Computed values

Ni3Si (Pm-3n)
functional: r²SCAN
density: 7.95 g/cm³
energy above competing phases: 184 meV/atom
cohesive energy: 4.91 eV/atom
states at Fermi level: 0.79 per eV per atom
experiment: Ni3Si (cubic, Pm-3m): density = 7.9 g/cm³

ScNi2Si2 (I4/mmm)
functional: r²SCAN
resistivity at 300 K of a square wire 8 nm wide in r2SCAN, with any correction for spin-orbit coupling: 17.8 μΩ cm
Drude lifetime of the electrons at 300 K in r2SCAN, with any correction for spin-orbit coupling: 11.6 fs
phonon-limited resistivity at 77 K by Ziman's formula in r2SCAN, with any correction for spin-orbit coupling: 1.99 μΩ cm
plasma energy in r2SCAN, with any correction for spin-orbit coupling: 5.12 eV
rise of the phonon-limited resistivity with temperature at 300 K in r2SCAN, with any correction for spin-orbit coupling: 0.387 % per K
ratio of the highest to the lowest resistivity by direction in r2SCAN, with any correction for spin-orbit coupling: 1.88

Bi2RhSr (Cmcm), (170) surface plane
functional: r²SCAN+rVV10
work function: 3.11 eV

GaCuSiSe4 (I-4), (100) surface plane
functional: r²SCAN
remark: may be polar
surface energy: 0.90 J/m2

chalcopyrite BeSiAs2 (I-42d)
functional: r²SCAN with the gap of HSE06, with independent particles
film's extinction coefficient k at 193 nm: 2.97
film's refractive index n at 193 nm: 1.92

Zr2AsO2 (I4/mmm)
functional: r²SCAN
bulk modulus: 167 GPa

ScTe (Fm-3m)
functional: r²SCAN+rVV10
volume: 25.1 Å³/atom
experiment: ScTe (P63/mmc): volume = 24.71 Å³/atom (293 K, diffraction)

Zr4BN3 (R-3m)
functional: r²SCAN
shear modulus: 149 GPa
Young's modulus: 367 GPa

BeZnO2 (Pna21), (110) surface plane
functional: r²SCAN
surface energy: 1.33 J/m2

Ni2Fe3 (I4/mmm)
functional: r²SCAN
energy of formation: -0.07 eV/atom

GaZr3C (Cmcm)
functional: r²SCAN
density: 6.63 g/cm³
energy above competing phases: -27 meV/atom
cohesive energy: 6.29 eV/atom
states at Fermi level: 0.63 per eV per atom

AlSiCN (P3m1)
functional: DD-RSH-CAM
computed excess of the least direct gap over the band gap by DD-RSH-CAM: 0.84 eV

Ta4C3 (C2/m), (001) surface plane
functional: r²SCAN
surface energy: 2.62 J/m2

cubic NiO
functional: r²SCAN+U with independent particles and r²SCAN+U's gap
Abbe number: 14.0
electronic permittivity by independent particles: 5.34
absorption coefficient at 589 nm: 0.00 per μm
limiting solar efficiency of a film 50 nm thick: 0.1 %
experiment: electronic permittivity = 5.7 (298 K)

La2N2S (C2/c)
functional: r²SCAN's bands fitted to HSE06's (with spin-orbit coupling)
band gap of the bands used, in HSE06 with spin-orbit coupling: 1.25 eV

scheelite WSrO4
functional: HSE06 with spin-orbit coupling where it matters, averaged at 300 K, over all directions
mean hole mass in HSE06: 3.69 mₑ

Sb2Te3 (Pnma), temperature: 600, bands: hse06, carriers: electrons, doping: 19
functional: strained cells' levels (r²SCAN, without spin-orbit coupling)
electrons' deformation potential: 2.1 eV

Nb2Sr3O8 (R-3), (01-15) surface plane
functional: r²SCAN+rVV10
ionization energy: 6.72 eV

La2Zr3Si4 (P21/c)
functional: r²SCAN
computed band gap: 0.00 eV

MoSeS (P-3m1)
functional: r²SCAN+rVV10
energy of formation: -0.86 eV/atom

Hf3LiSi3 (C2/m)
functional: r²SCAN
density: 9.12 g/cm³
energy above competing phases: 66 meV/atom
cohesive energy: 5.63 eV/atom
states at Fermi level: 0.40 per eV per atom

ThSr3Se7 (Imm2)
functional: r²SCAN+rVV10
volume: 28.9 Å³/atom

AlHf (P4/mmm), (101) surface plane
functional: r²SCAN
surface energy: 1.73 J/m2

BiSnHo (Cmcm)
functional: r²SCAN+rVV10
remark: 4f moments left out
net moment: 0.00 μB/atom

SnZnCu2Te2Se2 (C2)
functional: HSE06
volume: 26.1 Å³/atom

KAlTe2 (I4/mcm)
functional: Boltzmann equation in r²SCAN
share of the lattice thermal conductivity that is tunnelling between modes at 300 K by the Boltzmann equation in r2SCAN: 4.80 %
ratio of the best direction's lattice thermal conductivity to the worst's at 300 K by the Boltzmann equation in r2SCAN: 4.61
lattice thermal conductivity in its worst direction at 300 K by the Boltzmann equation in r2SCAN: 0.84 W/(m K)
mean width of the phonons, as a share of their frequency, at 300 K by the Boltzmann equation in r2SCAN: 1.94 %
mean lattice thermal conductivity in r2SCAN at 300 K: 1.8 W/(m K)

Mn6NdGe6 (P6/mmm)
functional: r²SCAN
energy of formation: -0.24 eV/atom

GaScS3 (Cmc21)
functional: r²SCAN's bands fitted to HSE06's (with spin-orbit coupling)
band gap of the bands used, in HSE06 with spin-orbit coupling: 2.55 eV

AlCdSbTe (R3m)
functional: HSE06
computed least direct gap: 1.78 eV
computed band gap with spin-orbit coupling: 1.52 eV

Zn2Li3F7 (Cmc21), (111) surface plane
functional: r²SCAN
surface energy: 0.64 J/m2

SrAs2P (C2/m)
functional: r²SCAN+rVV10
energy of formation: -0.75 eV/atom

Y2CTe (P63/mmc)
functional: r²SCAN
volume: 22.4 Å³/atom